Calculated properties

crystal, space group, case, functional, remark, electron affinity [eV], experimental value
rubidium lanthanum fluoride RbLaF4, "R-3m, No. 166", "(11-20) surface, 8.3 Å film", DFT-LDA, -, 1.3, -
cadmium mercury telluride Cd4HgTe5, "Imm2, No. 44", "(100) surface, 6.9 Å film", r²SCAN, -, 3.6, -
BP, P63/mmc, "sheet, 3 layers", DFT-LDA, -, 5.3, -
monoclinic ZrO2, "P21/c, No. 14", "(001) surface, 5.2 Å film", GGA-PBE, -, 3.2, ZrO2 (phase not stated): electron affinity 2.5 eV
hafnium oxide HfO2, "P42/nmc, No. 137", "(100) surface, 7.2 Å film", r²SCAN, -, 1.9, HfO2 (phase not stated): electron affinity 2.5 eV
titanium oxide TiO2, "P6222, No. 180", "(11-20) surface, 6.7 Å film", GGA-PBEsol, -, 4.1, TiO2 (phase not stated): electron affinity 4.1 eV (from conduction band minimum versus vacuum)
4H-SnS2, P63mc, "sheet, 2 layers", PBEsol+D3(BJ), doubtful, 5.4, SnS2 (P-3m1): electron affinity 4.2 eV
hieratite (K2SiF6), -, "(110) surface, 11.4 Å film", GGA-PBE, -, 1.4, -
YSc5N6, C2/m, "(100) surface, 9.6 Å film", r²SCAN, -, 2.8, -
sodium silver chloride Na3Ag2Cl5, "Immm, No. 71", "(010) surface, 11.0 Å film", GGA-PBEsol, -, 3.1, -
Pb2TeS, "P4/mmm, No. 123", "(110) surface, 12.6 Å film", HSE03, -, 3.8, -
Si, C2/m, "(001) surface, 20.4 Å film, hydrogen-capped", GGA-PBE, -, 3.9, -
Mo4Se5S3, Cm, "sheet, 1 layer", r2SCAN+rVV10, doubtful, 4.0, -
niobium phosphide NbP, "I41md, No. 109", "(110) surface, 8.2 Å film", revPBE, -, 3.8, -
stishovite (SiO2), -, "(001) surface, 6.7 Å film", GGA-PBEsol, -, 4.5, SiO2 (phase not stated): electron affinity 0.9 eV
scandium tantalum niobium oxide Sc2TaNbO8, "Immm, No. 71", "(001) surface, 3.4 Å film", RPBE, -, 4.1, -
anti-Ruddlesden–Popper Ca4As2O, "I4/mmm, No. 139", "(100) surface, 11.2 Å film", WC, -, 2.3, -
manganese bismuth telluride MnBi2Te4, "R-3m, No. 166", "nanosheet, 2 layers", DFT-LDA, -, 4.2, -
indium aluminum phosphide In2AlP3, "P3m1, No. 156", "(11-20) surface, 8.2 Å film", GGA-PBE, -, 4.0, -
Ag2HgSiTe4, I-42m, "(100) surface, 15.7 Å film", GGA-PBEsol, -, 4.7, -
GaAlAsSb, "P3m1, No. 156", "(11-20) surface, 6.2 Å film", DFT-LDA, -, 4.9, -
orthorhombic GeS, "Pnma, No. 62", "nanosheet, 2 layers", DFT-LDA, -, 3.7, GeS (Pnma): electron affinity 4.11 eV (photoemission ionisation energy minus band gap)
SnGeSeTe, "R3m, No. 160", "(11-20) surface, 4.2 Å film", GGA-PBE, -, 3.9, -
HfSiC2, P3m1, "(11-20) surface, 8.3 Å film", r²SCAN, -, 2.8, -
Pt3SeS5, -, sheet, GGA-PBE, doubtful, 4.7, -
HfTiO4, P2/c, "(001) surface, 5.0 Å film", HSEsol, -, 2.7, -
In2PSb, "P3m1, No. 156", "(11-20) surface, 6.6 Å film", GGA-PBEsol, -, 4.4, -
La2ScInO6, P21/c, "(010) surface, 8.8 Å film", WC, -, 2.8, -
TiGe2O6, "C2, No. 5", "(001) surface, 17.6 Å film", HSE, -, 3.7, -
CuPt-ordered InAlP2, -, "(11-20) surface, 6.0 Å film", GGA-PBEsol, -, 4.9, -
silver phosphide AgP2, "P21/c, No. 14", "(001) surface, 10.9 Å film", r2SCAN+D4, -, 5.1, -
tin silicide SnSi3, "Fmm2, No. 42", "(010) surface, 19.3 Å film, hydrogen-capped", HSE06@PBE, -, 3.7, -